We ran DFT-PBEsol on O replacing N (next to 5 Hf and 1 Zr) in ordered Hf₀.₅Zr₀.₅N (P4/nmm, no. 129) (1 out of 16) and found that its density of states within about 0.4 eV of the Fermi energy is 0.327 states/eV per atom. We ran PBE+D3(BJ) on a freestanding sheet of ZrSnSe₄ (P2/m, no. 10) (layer count 1) and found that its WF is 5.79 eV. When In6AlGaSe8 (P-42m) is calculated with PW91 (remark: doubtful: the cell and its end members may not have kept one structure), the enthalpy of mixing ΔH_mix from the I-42m end members In₃GaSe₄ and In₃AlSe₄ is 0.069 meV atom⁻¹. Experiment gives bulk SiO2 (P42/mnm) an optical gap of 8.75 eV (single crystal, 290 K, optical absorption threshold). When the α-quartz SiO₂ (0001) surface (film thickness 9.2 Å) is calculated with DFT-PBE, the calculated lowest direct bandgap is 3.612 eV. As measured, Ir (Fm-3m) has a = 3.839 Å (fcc, synthetic). When fcc Ir (Fm-3m) is calculated with DFT-PBEsol, the lattice constant a is 3.831 Å. We ran DFT-PBEsol on the In₂Ga (001) surface (I4/mmm, no. 139) (film thickness 12.6 Å) and found that its calculated bandgap is 0.00 eV. We ran DFT-PBEsol on a neutral Al vacancy in Ga3AlPAs3 (Pm) (32-atom cell, from the pure elements) and found that its ΔEf is 3.92 eV. We ran HSEsol on the ordered Mg₀.₄Cd₀.₂Hg₀.₄S (100) surface (I-4m2, no. 119) (film thickness 8.2 Å) (remark: doubtful: the cells may differ in a second way, such as a distortion that only some of them made, so their differences needn't come from the stated change) and found that its VBM depth below vacuum is 6.45 eV.